Computed values

tetragonal intermetallic RuPb$_{2}$ (I4/mcm) | rev-vdW-DF2 | cell volume per atom 21.9 A^3/atom
scheelite-type SrWO$_{4}$ | PBEsol | cell volume per atom 14.4 A^3/atom
CaF2-type PtAl$_{2}$, -2.4% uniaxial deformation along [001] | LDA | cell volume per atom 16.7 A^3/atom [measured: unstrained PtAl2 (Fm-3m): volume = 17.20 Å³/atom (diffraction)]
Mg2TiCd (P4/mmm) | PBEsol (remark: not the ground state) | cell volume per atom 19.3 A^3/atom
tetragonal LaCoNiB$_{2}$ (lanthanum cobalt nickel boride) (I-4m2) | AM05 | cell volume per atom 12.8 A^3/atom
orthorhombic Hg$_{4}$S$_{2}$SeTe (Amm2) | Stillinger-Weber (force field) | cell volume per atom 27.8 A^3/atom
cubic BeZn$_{3}$Te$_{4}$ (beryllium zinc telluride) (P-43m), biaxial ε$_{∥}$ = +1.5%, (001) plane | PBEsol | cell volume per atom 26.8 A^3/atom
tetragonal LiYF$_{4}$ (lithium yttrium fluoride) (P4/mmm) | PET-MAD-S 1.6 (machine-learned potential) | cell volume per atom 12.1 A^3/atom [measured: LiYF4 (I41/a): volume = 11.93 Å³/atom (diffraction)]
hexagonal intermetallic AgIn (P6$_{3}$/mmc) | r2SCAN | cell volume per atom 22.7 A^3/atom
B2 TiAl | AM05 | cell volume per atom 15.7 A^3/atom
rhombohedral InSe | HSE06+D3 | cell volume per atom 30.1 A^3/atom
D019 Ti$_{3}$Sn | vdW-DF3-opt1 | cell volume per atom 17.4 A^3/atom
hexagonal Ga$_{3}$P$_{2}$As (P6$_{3}$mc) | vdW-DF2 | cell volume per atom 23.8 A^3/atom
cubic Sr$_{2}$AlNbO$_{6}$ (strontium aluminum niobium oxide) (Fm-3m), +3% uniaxial deformation along [111] | PBEsol | cell volume per atom 11.9 A^3/atom
rhombohedral Zn$_{3}$C (zinc carbide) (R-3m) | BEEF-vdW | cell volume per atom 14.9 A^3/atom
triclinic AsCl$_{2}$Br (P1) | rVV10 (remark: doubtful: it relaxed to a cell whose proportions differ from the given one's by over 8%) | cell volume per atom 30.4 A^3/atom
tetragonal intermetallic TiTa$_{2}$Ru (I4/mmm) | PET-MAD-S 1.6 (machine-learned potential) | cell volume per atom 16.5 A^3/atom
Hf4Nb4InSn (Cmmm) | HSE12s | cell volume per atom 20.3 A^3/atom
tetragonal Ba$_{2}$CoAuN (barium cobalt gold nitride) (P4/mmm), at 4.5 GPa | r2SCAN+rVV10 | cell volume per atom 21.6 A^3/atom
monoclinic In$_{3}$AlSe$_{6}$ (indium aluminum selenide) (Cm) | LDA | cell volume per atom 24.7 A^3/atom
hexagonal intermetallic La$_{2}$ZnCd$_{3}$ (P-6m2) | PBEsol | cell volume per atom 24.4 A^3/atom
rhombohedral Ge$_{2}$SeTe (R3m), +1.5% uniaxial deformation along [1-100] | r2SCAN+rVV10 | cell volume per atom 26.9 A^3/atom
trigonal intermetallic Rh$_{3}$PtGa$_{2}$ (P-3m1) | PBEsol | cell volume per atom 13.9 A^3/atom
tetragonal AgFeI$_{4}$ (silver iron iodide) (I-4) | MACE-MPA-0 (machine-learned potential) (remark: not the ground state) | cell volume per atom 42.7 A^3/atom
tetragonal intermetallic Nb$_{2}$NiAl$_{8}$ (P4/mmm) | HSEsol | cell volume per atom 15.2 A^3/atom
In3Au3AlAs7 (R3m) | MACE-MPA-0 (machine-learned potential) | cell volume per atom 26.9 A^3/atom
orthorhombic Sn$_{5}$Ge$_{4}$Si (Imm2), at 6 GPa | SG4 | cell volume per atom 25.5 A^3/atom
HgTe (F-43m), +2.4% biaxial strain in the (001) plane | PBEsol | cell volume per atom 35.0 A^3/atom [measured: unstrained HgTe (F-43m): volume = 33.50 Å³/atom (diffraction)]
orthorhombic Rb$_{3}$AuI$_{4}$ (rubidium gold iodide) (Cmmm) | PBEsol | cell volume per atom 47.2 A^3/atom
tetragonal intermetallic ZrPdIn$_{2}$ (P4/mmm) | r2SCAN | cell volume per atom 19.7 A^3/atom
trigonal Sn$_{7}$Ge$_{3}$Pb$_{2}$ (P3m1) | PET-MAD-S 1.6 (machine-learned potential) | cell volume per atom 33.2 A^3/atom
orthorhombic intermetallic NbMo (Cmmm) | SCAN+rVV10 | cell volume per atom 16.5 A^3/atom